Calculated properties

orthorhombic Ba2Pt2Zn in No. 71 was studied in WC, where its density of states within about 0.2 eV of the Fermi energy equals 0.591 states/eV per atom.

Within evGW0@r2SCAN, orthorhombic SnSi3 in No. 59 ((010)-plane biaxial strain: -2.25%) (remark: doubtful) is found to have a calculated lowest direct bandgap of 0.624 eV.

Within r2SCAN, monoclinic In4N2PAs in No. 6 (shear strain of +6.75% between the [010] and [001] directions) (remark: without LO-TO splitting) is found to have an ω_max(Γ) of 501 cm^-1.

Within r2SCAN, triclinic Mg2Zn3CdS2Se4 in No. 1 ((100)-plane biaxial strain: -4.5%) is found to have a calculated band gap of 2.3 eV.

tetragonal SrMoF6 in No. 87 (-1% uniaxial strain parallel to [110]) was studied in PBEsol (remark: without LO-TO splitting), where its ω_max(Γ) equals 636 cm^-1.

Ag2Sc2S3Se in C2 (+2% biaxial strain in the (001) plane, other dimensions held) was studied in PBEsol, where its calculated band gap equals 1.6 eV.

Within LDA, tetragonal RuAl7 in No. 123 is found to have a mean atomic volume of 15 A^3/atom.

tetragonal YCuRh2C in No. 123 was studied in r2SCAN+D3(BJ)-ATM, where its E_form equals -0.3 eV per atom.

Within OFR2, tetragonal LaNiSi in No. 109 is found to have a mean atomic volume of 20 A^3/atom.

A15 Mo3Sn was studied in r2SCAN (remark: without LO-TO splitting), where its ω_max(Γ) equals 243 cm^-1.

Within HSE06+D3(BJ), monoclinic GeBiTe2Se in No. 5 (remark: without LO-TO splitting) is found to have an ω_max(Γ) of 312 cm^-1.

tetragonal ScInN2 in No. 129 ((001)-plane biaxial strain: -1.5%) was studied in r2SCAN, where its calculated lowest direct bandgap equals 0.978 eV.

zinc-blende ZnSe in F-43m was studied in HSE06, where its calculated lowest direct bandgap equals 2.416 eV. When it is measured, the band gap is 2.58 eV (298 K).

monoclinic Cu2SiS3 in Cc was studied in ωB97X, where its calculated band gap equals 7.5 eV. In experiments on it, the band gap is 2.56 eV (powder).

Within rigid-ion Morse (force field), orthorhombic BaZnO2 (barium zincate) in No. 63 ((010)-plane biaxial strain: +1%) is found to have a strain-induced change in total energy of 1.166 meV per atom and a direction-averaged in-plane stress σip (positive for tension) of 1.192 GPa.

Within r2SCAN+D3(BJ), trigonal TiAsPO6F2 in No. 156 is found to have an E_form of -2.4 eV per atom.

rhombohedral Ba4N2HI in No. 166 was studied in vdW-DF3-opt2, where its calculated band gap equals 1.0 eV.

ZrPt5As in P4/mmm was studied in PBEsol, where its frequency of the lowest Γ-point optical mode (negative values denote imaginary frequencies) equals 80.13 cm^-1, its 300 K lattice-scattering resistivity in the basal plane equals 46.48 μΩ-cm, its phonon-limited resistivity along the c axis at 300 K equals 72.04 μΩ-cm, its EPC constant λ equals 0.325 and its mean free path le of conduction electrons at 300 K equals 5.871 nm.

ZnAlSiN3 in P21 was studied in HSE06 (remark: without LO-TO splitting), where its ω_max(Γ) equals 917 cm^-1.

Within PET-OMAD-S (machine-learned potential), In5B2AsSb6 in R3m is found to have a stiffness matrix element C44 of 16.95 GPa, a polycrystalline Poisson's ratio ν (Hill average) of 0.327, a calculated Vickers hardness (empirical relation) of 2.993 GPa, an aggregate compressional wave velocity VP of 3.636 km s⁻¹, a transverse elastic wave velocity in the polycrystal of 1.843 km s⁻¹ and a Debye temperature from elastic constants of 201.4 K.

Zn4Se2STe in Cm was studied in PET-MAD-S 1.6 (machine-learned potential), where its bulk modulus B0 equals 59 GPa.

Within r2SCAN, Ti2AuC MAX phase is found to have a density of states within about 0.2 eV of the Fermi energy of 0.754 states/eV per atom.

tetragonal LaAgSi in No. 109 was studied in PBEsol (remark: without LO-TO splitting), where its ω_max(Γ) equals 303 cm^-1.

PbNbO3 in Pm-3m was studied in r2SCAN-L, where its density of states within about 0.2 eV of the Fermi energy equals 0.409 states/eV per atom.

Within PBEsol, rhombohedral Ba2Au3 in No. 166 is found to have a density of states within about 0.2 eV of the Fermi energy of 0.490 states/eV per atom, a shear modulus (VRH average) of 14.72 GPa, a Young's modulus (Voigt–Reuss–Hill average) of 39.38 GPa, a stiffness matrix element C11 of 73.22 GPa, a stiffness matrix element C12 of 47.30 GPa and a stiffness matrix element C13 of 30.47 GPa.

PtRuAl2 in Fm-3m was studied in PBEsol, where its mean atomic volume equals 13 A^3/atom.

tetragonal SrAg2PbS4 in No. 121 (+1.5% uniaxial strain parallel to [100]) was studied in HISS (remark: doubtful: the cells may differ in a second way, such as a distortion that only some of them made, so their differences needn't come from the stated change), where its frequency of the lowest Γ-point optical mode (negative values denote imaginary frequencies) equals -93.58 cm^-1.

Within HISS, hexagonal SrZnGa4 in No. 191 (remark: without LO-TO splitting) is found to have an ω_max(Γ) of 187 cm^-1.

hexagonal YNi3Ag2 in No. 191 was studied in PBEsol, where its density of states within about 0.2 eV of the Fermi energy equals 0.742 states/eV per atom, its shear modulus (VRH average) equals 60.60 GPa, its Young's modulus (Voigt–Reuss–Hill average) equals 158.7 GPa, its stiffness matrix element C11 equals 220.1 GPa, its stiffness matrix element C12 equals 99.62 GPa and its stiffness matrix element C13 equals 85.67 GPa.

Within rVV10, PdNb2S4TeSe in Cm is found to have a density of states within about 0.4 eV of the Fermi energy of 0.204 states/eV per atom, a shear modulus (VRH average) of 18.99 GPa, a Young's modulus (Voigt–Reuss–Hill average) of 49.18 GPa, an ω_max(Γ) of the simulation cell of 353.4 cm^-1, an alloy formation enthalpy from the C2/m parent compounds PdNb2S4Se2 and PdNb2S4Te2 of 1.030 meV per atom and a polycrystalline Poisson's ratio ν (Hill average) of 0.295.

orthorhombic Y2PtP in No. 38 was studied in r2SCAN, where its EPC constant λ equals 0.304 and its mean free path le of conduction electrons at 300 K equals 7.872 nm.

Within r2SCAN, trigonal LaCu2InO4 in No. 164 ((0001)-plane biaxial strain: +1.5%) is found to have a strain-induced change in total energy of 3.432 meV per atom and a direction-averaged in-plane stress σip (positive for tension) of 2.253 GPa.